| Compound | Space group | Case | Functional | Remark | Result | observed |
|---|---|---|---|---|---|---|
| rhombohedral TaBiBa$_2$O$_6$ | - | - | r2SCAN+D3(BJ)-ATM | - | volume 15.7 Å³ per atom | - |
| In$_3$AgLa$_2$ | P3m1, no. 156 | P = 1.5 GPa | HISS | - | density of states within about 0.2 eV of the Fermi level 0.127 states/eV per atom | - |
| K2CsOI | P4/mmm | - | HSE06 | - | calculated band gap 1.63 eV | - |
| inverse Heusler GaFeMn$_2$ | F$\bar{4}$3m, no. 216 | - | HSE12 | - | calculated band gap 0.00 eV | - |
| AgNCO | P2$_1$/m, no. 11 | - | r2SCAN+D3(BJ) | - | lattice constant a 3.280 Å; lattice constant b 6.143 Å; lattice constant c 5.595 Å; density 4.420 g/cm³; mean distance to the nearest neighbour 1.425 Å; β of the conventional cell 92.61 ° | a = 5.474, b = 6.378, c = 3.417 Å (neutron powder diffraction, on the paper's own axes), density 4 g/cm³ (293 K) |
| WRu$_3$O$_8$ | Immm, no. 71 | - | PBEsol+DMFT | - | largest lasting moment of a d shell in the paramagnet 0.476 μB; largest instantaneous moment of a d shell 1.539 μB; mass enhancement of the quasiparticles 1.532 | - |
| Sn$_2$ZrSSe$_5$ | P3m1, no. 156 | - | rVV10 | - | elastic constant C33 36.43 GPa; elastic constant C44 9.25 GPa; Poisson's ratio (Hill average) 0.271 | - |
| ordered Mg$_{0.5}$Zn$_{0.5}$O | P4/nmm, no. 129 | under biaxial strain of -3% in the (001) plane, other dimensions fixed | PET-OMat-S (machine-learned potential) | - | energy relative to the unstrained cell 22.35 meV/atom; mean in-plane stress, positive in tension -13.14 GPa | - |
| Al$_3$PdMg$_3$Ge$_2$ | P$\bar{6}$2m, no. 189 | - | PBEsol | - | density of states within about 0.2 eV of the Fermi level 0.191 states/eV per atom; shear modulus (Hill average) 42.41 GPa; Young's modulus (Hill average) 108.4 GPa; elastic constant C11 141.4 GPa; elastic constant C12 50.46 GPa; elastic constant C13 54.61 GPa | - |
| M-yttrium tantalate | - | P = 4.5 GPa | MACE-MPA-0 (machine-learned potential) | - | lowest optical phonon at the zone centre (negative if imaginary) 112.8 cm⁻¹ | - |
| ordered Mo$_{0.25}$W$_{0.75}$SSe | P1, no. 1 | - | rev-vdW-DF2 | doubtful: it includes the strain energy of another functional's geometry | formation energy -0.79 eV per atom | - |
| CoRbSe$_2$ | I$\bar{4}$m2, no. 119 | - | OFR2 | - | calculated band gap 0.00 eV | - |
| ScLu$_3$B$_8$ | P6/mmm, no. 191 | (11$\bar{2}$0)-plane biaxial strain: +2% | HSE06 | - | volume 11.3 Å³ per atom | - |
| HgCdBeTe$_3$ | P3m1, no. 156 | - | PET-OMat-S (machine-learned potential) | - | formation energy -0.24 eV per atom | - |
| InZnAsTe | R3m, no. 160 | - | r2SCAN | - | hole mass (harmonic mean over directions) 0.440 m_e | - |
| Sn$_3$S$_2$Se$_2$Te$_2$ | P3m1, no. 156 | - | HISS | - | density of states within about 0.2 eV of the Fermi level 0.112 states/eV per atom | - |